AM05 predicts that TaNbAs2P2 (space group #8) has a theoretical band gap of 0.0 eV.

DFT-HSE06 predicts that YLuAl6 (space group P-6m2) has a theoretical band gap of 0.0 eV.

AM05 predicts that NaLiBe2Sb2 (space group P-3m1) (+3.6% uniaxial strain along [11-20], other dimensions held) has a theoretical band gap of 0.5 eV.

r2SCAN+D4 predicts that AuPS2 (space group #6) (-1% biaxial strain in the (100) plane) has a theoretical band gap of 0.9 eV.

Measurements on Mo2TeSe3 (alloy, P63/mmc) find an optical gap of 1.42 eV (1 layer, photoluminescence peak). r2SCAN+D3(BJ) gives Mo2TeSe3 (space group C2/m) a theoretical band gap of 0.8 eV.

DFT-HSE06 predicts that InGa3AsP3 (space group #160) has a theoretical band gap of 1.6 eV.

DFT-r2SCAN gives CoCuAl2 (space group Cmme) a theoretical band gap of 0.0 eV.

DD-RSH-CAM predicts that HfSnGe2O8 (space group #47) has a theoretical band gap of 4.7 eV.

Measurements on Fe2B (I4/mcm) find a band gap of 0 eV (a metal, no gap). WC predicts that Fe2B (space group #12) has a theoretical band gap of 0.0 eV.

DFT-PBEsol gives Li6YLuBi4 (space group C2/m) a theoretical band gap of 0.0 eV.

HSE12s predicts that SnPbC3Si3 (space group #6) has a theoretical band gap of 0.0 eV.

DFT-HSE06 gives Ga5PAs3Sb (space group R3m) (on the lattice of In5PAs3Sb) a theoretical band gap of 0.0 eV.

DFT-HSE06 predicts that Au2AgCuIn2 (space group C2) has a theoretical band gap of 0.0 eV.

When AgAlTe2 (I-42d) is measured, the band gap is 2.27 eV (300 K, room-temperature measurement quoted from Tell et al.). HISS+SOC predicts that chalcopyrite AgAlTe2 has a theoretical band gap of 2.2 eV.

HISS+SOC gives Rb2Ca2SbBi (space group #99) (-1.5% uniaxial strain along [100]) a theoretical band gap of 1.6 eV.

Measurements on Ga2PAs (alloy, F-43m) find a band gap of 2.0 eV (300 K). vdW-DF-C09 gives Ga2PAs (space group #156) a theoretical band gap of 0.8 eV.

DFT-PBEsol gives WSi2C3 (space group #44) (+1.5% uniaxial strain along [001], other dimensions held) a theoretical band gap of 0.0 eV.

HISS predicts that Sr2PdPtSn6 (space group #38) has a theoretical band gap of 0.0 eV.

DD-RSH-CAM gives Al2Te5 (space group #9) (on the lattice of In2Te5) a theoretical band gap of 1.4 eV.

DD-r2SCANH gives ZnSiAsP (space group #24) a theoretical band gap of 1.9 eV.

MN12-SX gives BaMoSe4 (space group #88) a theoretical band gap of 1.4 eV.

DFT-HSE06 gives Sr2ZrPbO6 (space group #146) a theoretical band gap of 3.9 eV.

HISS+SOC predicts that Ga3AlAs3Sb (space group #160) has a theoretical band gap of 0.7 eV.

In experiments on Ga2Se3 (β, Cc), the band gap is 1.96 eV (300 K, indirect, electroabsorption). DD-RSH-CAM predicts that Ga2Se3 (space group I41md) has a theoretical band gap of 3.3 eV.